First-principles data

Compound & Symmetry & System & Method & Remark & Result & measured \\
\hline
rhombohedral BiI3 & R-3 & sheet, 2 layers & HSE06@PBE & - & EA 3.71 eV & - \\
Ca3NP & Pnma & - & PET-MAD-S 1.6 (machine-learned potential) & - & V/N 20.8 Å^3/atom & Ca3NP (Pm-3m): volume = 21.16 Å³/atom (diffraction) \\
Ti$_3$C$_2$Ge MAX phase & - & $\mathrm{Nb_{Ti}}$ (6-fold site), 1 of 24 replaced & DFT-LDA & doubtful: it includes the strain energy of another functional's geometry & ΔE$_{sub}$ 0.53 eV & - \\
RuIr(11$\bar{2}$0) surface & P$\bar{6}$m2 & 8.2 Å slab & DFT (PBE) & - & DOS within ~0.2 eV of E$_F$ 1.587 states/eV per atom & - \\
LiAgF$_4$(001) surface & P2$_1$/c & 4.0 Å slab & HSE06@PBE & - & ionization energy 9.96 eV & - \\
LaFeSi & P4/nmm & (100) surface, 12.1 Å film & DFT (PBEsol) & doubtful & work function Φ 3.23 eV & LaFeSi (P4/nmm): work function = 3.2 eV (powder) \\
HfWO$_4$(010) surface & Cmmm & 10.4 Å slab & DFT (PBEsol) & - & work function Φ 3.41 eV & - \\
zirconium oxide & - & (100)-oriented film, slab thickness of about 9 Å & LAK & - & EA 2.05 eV & - \\
ThPdSn & F-43m & Zr substituting for Th, 1 in 8 & r2SCAN meta-GGA & - & cell length a 6.731 angstrom; average of the 4 shortest interatomic distances from the doping site 2.803 angstrom; lattice volume change on a per-atom basis -2.139 % & - \\
rubidium chloride & Cmmm & $\mathrm{Se_{Cl}}$, (110)-oriented, in-plane biaxial strain of -1.2%, 1 of 16 sites doped & DFT (PBEsol) & - & total spin moment per cell 1 Bohr magnetons & - \\
zinc telluride & - & - & PET-MAD-S 1.6 (machine-learned potential) & - & ΔE$_f$ -0.59 eV per atom & formation enthalpy = -28.1 kcal/mol (298 K) \\
ordered Ge$_{0.5}$Si$_{0.5}$O$_2$(010) surface & Cmmm & 12.3 Å slab & DFT (PBEsol) & - & surface energy γ 1.12 J m-2 & - \\